{"compound": "Ba4Au3Ge20", "space_group": "Pm-3n", "method": "MS2", "heat of formation [eV per atom]": -0.3}
{"compound": "dithallium dicadmium sulfate", "space_group": "#198", "method": "RPBE", "heat of formation [eV per atom]": -1.2}
{"compound": "cryolite (sodium aluminum hexafluoride)", "method": "r2SCAN meta-GGA", "calculated bandgap energy [eV]": 8.0}
{"compound": "BaY2CuO5", "space_group": "Pnma", "method": "HSEsol", "calculated minimum direct band gap [eV]": 3.71}
{"compound": "Na2ZnGe2Se6", "space_group": "I4/mcm", "method": "revPBE+D3", "heat of formation [eV per atom]": -0.6}
{"compound": "beta-gallium monosulfide", "method": "LAK", "isotropic shear modulus [GPa]": 21.0, "polycrystalline Young's modulus E [GPa]": 54.3, "isotropic Poisson's ratio": 0.292, "elastic stiffness coefficient c11 [GPa]": 122, "elastic stiffness coefficient c12 [GPa]": 29.0, "elastic stiffness coefficient c13 [GPa]": 12.0, "experimental value": "C11 157 GPa (β, single crystal, Brillouin scattering), C12 33.2 GPa (β, single crystal, Brillouin scattering), C13 14.3 GPa (single crystal)"}
{"compound": "CrOCl", "space_group": "Pmmn", "method": "r2SCAN+rVV10", "calculated bandgap energy [eV]": 1.6, "experimental value": "band gap 2.8 eV (bulk)"}
{"compound": "cubic perovskite thallium manganese trichloride", "space_group": "#221", "method": "r2SCANh", "mean atomic volume [Å3/atom]": 25}
{"compound": "BiMn2O5", "space_group": "Pbam", "method": "r2SCAN+U", "heat of formation [eV per atom]": -1.8}
{"compound": "C14 HfAl₂", "space_group": "#194", "method": "MACE-MPA-0 (a learned potential that was trained on PBE), at its own relaxed structure and not DFT's", "heat of formation [eV per atom]": -0.4}
{"compound": "AlB2-type hafnium diboride", "method": "BEEF-vdW", "elastic stiffness coefficient c33 [GPa]": 454, "elastic stiffness coefficient c44 [GPa]": 266, "elastic stiffness coefficient c66 [GPa]": 267}
{"compound": "defect chalcopyrite mercury gallium sulfide", "method": "BLYP", "heat of formation [eV per atom]": -0.5}
{"compound": "titanite-type CaSi₂O₅", "method": "LAK", "lattice constant a [Å]": 6.378, "lattice constant b [Å]": 8.421, "length of lattice vector c [Å]": 6.564, "lattice parameter β [degrees]": 113.36, "experimental value": "a = 6.342 Å (single crystal, single-crystal X-ray diffraction at room pressure, on the paper's own axes)"}
{"compound": "tetragonal sodium tetrathioantimonate", "space_group": "#114", "method": "PBE+D3", "calculated minimum direct band gap [eV]": 1.84}
{"compound": "Tl₂CdSnSe₄ (thallium cadmium tin selenide)", "space_group": "#121", "method": "BEEF-vdW", "heat of formation [eV per atom]": -0.5}
{"compound": "NaClO3", "space_group": "P213", "system": "on the r2SCAN structure", "method": "RPA", "remark": "on PBEsol's orbitals, and not r²SCAN's", "incompressibility [GPa]": 32, "experimental value": "bulk modulus 25.6 GPa (298 K, adiabatic)"}
{"compound": "titanium dodecaberyllide", "space_group": "#139", "method": "BLYP", "isotropic shear modulus [GPa]": 124, "polycrystalline Young's modulus E [GPa]": 278, "isotropic Poisson's ratio": 0.123, "elastic stiffness coefficient c11 [GPa]": 334, "elastic stiffness coefficient c12 [GPa]": 4.3, "elastic stiffness coefficient c13 [GPa]": 40.1, "experimental value": "shear modulus 128 GPa (D2b), Young's modulus 282 GPa (D2b), Poisson's ratio 0.099 (D2b)"}
{"compound": "Hf-Ag compound HfAg", "space_group": "#129", "method": "LAK", "lattice constant a [Å]": 3.463, "length of lattice vector c [Å]": 6.830}
{"compound": "C15 ScAl₂", "space_group": "#227", "method": "rVV10", "heat of formation [eV per atom]": -0.5, "experimental value": "formation enthalpy -141.6 kJ/mol (reaction calorimetry)"}
{"compound": "Nb2C", "space_group": "Pnma", "method": "vdW-DF-cx", "mean atomic volume [Å3/atom]": 14}
{"compound": "B19 TiPt", "space_group": "#51", "method": "MS2", "mean atomic volume [Å3/atom]": 15, "experimental value": "TiPt (Pm-3m): volume 16.26 Å³/atom (diffraction)"}
{"compound": "lead chlorapatite (Pb₅(PO₄)₃Cl)", "method": "DFT-LDA", "heat of formation [eV per atom]": -2.1}
{"compound": "3R-copper(I) chromite", "method": "BLYP", "calculated minimum direct band gap [eV]": 1.68, "experimental value": "smallest direct gap 3.24 eV (powder, 295 K, diffuse reflectance)"}
{"compound": "wurtzite zinc monoxide", "space_group": "#186", "method": "r2SCAN0", "lattice constant a [Å]": 3.224, "length of lattice vector c [Å]": 5.174, "experimental value": "a = 3.25, c = 5.21 Å"}
{"compound": "BaSn₂S₅ (barium tin sulfide)", "space_group": "#56", "method": "rVV10", "heat of formation [eV per atom]": -0.9}
{"compound": "fluorite-type strontium dichloride", "space_group": "#225", "method": "B3LYP", "remark": "of the electrons alone, at long wavelengths", "refr. index": 1.63, "n_max − n_min": 0.000, "experimental value": "refractive index 1.65 (at 589 nm)"}
{"compound": "LiCa₃OsO₆ (lithium calcium osmium oxide)", "space_group": "#167", "method": "DFT (PBEsol)", "spin magnetic moment of Os [Bohr magnetons]": 1.15, "experimental value": "ordered moment 2.2 μB (for Os, neutron powder diffraction)"}
{"compound": "Li₂In₂SiSe₆", "space_group": "#9", "system": "on the r2SCAN+rVV10 structure", "method": "G0W0@r2SCAN, plus r2SCAN's shift by spin-orbit coupling", "calculated minimum direct band gap [eV]": 2.97, "experimental value": "optical gap 2.54 eV (at an unstated temperature)"}
{"compound": "spinel CdCr2O4", "space_group": "Fd-3m", "method": "PBE+U", "net magnetization [μB per atom]": 0.9}
{"compound": "rock-salt burnt lime", "system": "on the r2SCAN structure", "method": "QSGW with the vertex", "calculated bandgap energy [eV]": 7.3, "experimental value": "band gap 7.0 eV"}
{"compound": "Cu3Mg(OH)6Cl2", "space_group": "P-3m1", "method": "r2SCAN+U+rVV10", "spin magnetic moment of Cu [Bohr magnetons]": 0.72}
{"compound": "sphalerite (zinc monosulfide)", "method": "HSEsol", "heat of formation [eV per atom]": -1.0, "experimental value": "formation enthalpy -206 kJ/mol (sphalerite, 298 K)"}